Calculated properties

MoTi4N3 [P6_3/mmc]
functional: DFT (PBEsol)
volume: 11.1 Å³/atom

ZnCa2O3 [Immm]
functional: rigid-ion Morse (force field)
volume: 12.2 Å³/atom

RhPtCuAl [F-43m], at 3 GPa
functional: DFT (PBEsol)
volume: 13.6 Å³/atom

YKS2 [R-3m], +0.5% axial strain in the [11-20] direction
functional: DFT (PBEsol)
volume: 25.1 Å³/atom
lab value: unstrained YKS2 (R-3m): volume 25.54 Å³/atom (293 K, diffraction)

Cu3VSeS3 [R3m]
functional: SevenNet-l3i5 (machine-learned potential)
volume: 20.4 Å³/atom

TaIrO4 [P21/c]
functional: LAK
volume: 11.8 Å³/atom

ZrHfS4 [Pmmn]
functional: DFT (PBE)
volume: 20.7 Å³/atom

CdI2-type stannic selenide
functional: DFT-LDA
volume: 24.5 Å³/atom
lab value: volume 25.73 Å³/atom (diffraction)

AgPdNa2F6 [Fm-3m]
functional: DFT (PBEsol)
volume: 15.4 Å³/atom

Mo2S3Se [P3m1]
functional: PBE+D3(BJ)
volume: 17.9 Å³/atom

rock-salt stannous selenide [Fm-3m]
functional: r2SCAN meta-GGA
volume: 27.3 Å³/atom
lab value: volume 27.27 Å³/atom (diffraction)

AlGaTi2 [Cmmm], (100) plane strained biaxially by +0.75%
functional: DFT (PBEsol)
volume: 15.6 Å³/atom

PtTe2 [P-3m1]
functional: DFT-LDA
volume: 23.5 Å³/atom
lab value: volume 24.43 Å³/atom (diffraction)

Ta2ZrC3 [C2/m], C2/m ordered phase
functional: DFT-LDA
volume: 11.3 Å³/atom

FeOCl (iron(III) oxychloride) [P2/c]
functional: rev-vdW-DF2
volume: 15.9 Å³/atom
lab value: FeOCl (Pmmn): volume 16.47 Å³/atom (diffraction)

AlIn2As2Sb [Imm2]
functional: PET-OMAD-S (machine-learned potential)
volume: 28.4 Å³/atom

Fe2Co3Ni3 [Pmmm], +3% biaxial strain in the (001) plane
functional: CHGNet 0.3.0 (machine-learned potential)
volume: 11.1 Å³/atom

Zr2CO [P4/mmm]
functional: DFT-LDA
volume: 11.9 Å³/atom

TaNb3P4 [C2/m]
functional: r2SCAN meta-GGA
volume: 16.3 Å³/atom

SnGe3 [P-6m2]
functional: r2SCAN meta-GGA
volume: 25.8 Å³/atom

Zn3SeTe2 [P3m1]
functional: Stillinger-Weber (force field)
volume: 26.5 Å³/atom

rock-salt silver monochloride, -0.75% axial strain in the [110] direction
functional: DFT-LDA
volume: 19.4 Å³/atom
lab value: unstrained AgCl (Fm-3m): volume 21.33 Å³/atom (diffraction)

rock-salt scandium(III) nitride [Fm-3m], (001) plane strained biaxially by +4.5%
functional: DFT (PBE)
volume: 12.3 Å³/atom
lab value: unstrained ScN (Fm-3m): volume 11.39 Å³/atom (diffraction)

TlBiS2 (thallium bismuth disulfide) [R-3m]
functional: DFT (PBEsol)
volume: 26.5 Å³/atom
lab value: volume 26.59 Å³/atom (295 K, diffraction)

Re2MoO9 [P4/mmm]
functional: DFT (PBE)
volume: 13.6 Å³/atom

L12 NiFe3 [Pm-3m], -1% axial strain in the [001] direction
functional: MACE-MPA-0 (machine-learned potential)
volume: 11.6 Å³/atom

LaAlO3 (lanthanum aluminium oxide) [Imma], (001) plane strained biaxially by +3.6%
functional: DFT (PBE)
volume: 11.8 Å³/atom
lab value: unstrained LaAlO3 (Pm-3m): volume 11.08 Å³/atom (diffraction)

Sn2SSe [R-3m], (10-10) plane strained biaxially by -2%
functional: PET-OMAD-S (machine-learned potential)
volume: 24.5 Å³/atom

GeSi5 [Pmma], under an applied pressure of 1.5 GPa
functional: Tersoff (force field)
volume: 20.1 Å³/atom

Ni2PdCo2Fe5 [P4/mmm], under an applied pressure of 4 GPa
functional: PET-OMat-S (machine-learned potential)
volume: 11.7 Å³/atom

Ge4Si3C [Cm], (001) plane strained biaxially by -1.2%
functional: DFT (PBEsol)
volume: 18.4 Å³/atom

CoPtSi4 [R-3m], under an applied pressure of 16 GPa
functional: DFT (PBE)
volume: 13.5 Å³/atom